Simulation summary

Formula & Symmetry & System & Theory & Remark & Result & experimental value \\
\hline
CdZnS$_2$ & No. 156 & +2% (0001) biaxial strain, out-of-plane dimension fixed & hybrid DFT (HSE06) & - & calculated direct band gap 2.253 eV & - \\
In$_4$NPSb$_2$ & No. 82 & - & DFT-PBEsol & - & E$_{form}$ 0.01 eV atom⁻¹ & - \\
InSiTe$_3$ & No. 162 & - & LDA (VWN) & - & calculated E$_{gap}$ 0.36 eV & - \\
LaSF & P-6m2 & - & hybrid DFT (HSE06) & - & calculated direct band gap 2.574 eV & LaSF (P4/nmm): optical gap = 2.8 eV (at an unstated temperature) \\
Ca$_5$MgGe$_2$O$_2$ & No. 44 & - & DFT (r2SCAN) & - & volume 19.8 Å^3/atom & - \\
Rb$_3$ClBr$_2$ & No. 164 & - & DFT (LDA) & - & calculated direct band gap 3.912 eV & - \\
α-ThSi2-type LaGe2 & I41/amd & - & DFT (r2SCAN) & - & ρλ along the c-axis 15.27 10⁻¹⁶ Ω m² & - \\
Be2Si2Bi3Sb & C2 & - & DFT (r2SCAN) & - & E$_{form}$ 0.23 eV atom⁻¹ & - \\
ZrAu$_5$Sb & No. 123 & - & rev-vdW-DF2 & - & calculated E$_{gap}$ 0.00 eV & - \\
CaO$_2$ & No. 63 & - & RPA@r2SCAN & - & energy difference ΔE with respect to the Immm phase 58.04 meV/atom & - \\
TiVGe$_2$Si$_2$ & No. 5 & - & hybrid DFT (HSE06) & - & E$_{form}$ -0.39 eV atom⁻¹ & - \\
HfZrO4 & P2/c & - & AM05 & - & calculated E$_{gap}$ 4.09 eV & - \\
Ti$_2$PtCuAl$_4$ & No. 38 & - & optB86b-vdW & doubtful: it includes the strain energy of another functional's geometry & E$_{form}$ -0.51 eV atom⁻¹ & - \\
InGe & No. 227 & - & HISS+SOC & - & near-Fermi-level density of states (DOS, window half-width ≈ 0.2 eV) 0.420 states/eV per atom & - \\
RuGe$_2$ & No. 58 & at the lattice parameters of PtGe$_2$ & PBEsol+DMFT & - & calculated E$_{gap}$ 0.00 eV & - \\
Zr$_5$Mo & No. 12 & - & MACE-MPA-0 (machine-learned potential) & without LO-TO splitting & ω$_{max}$(Γ) 139 cm-1 & - \\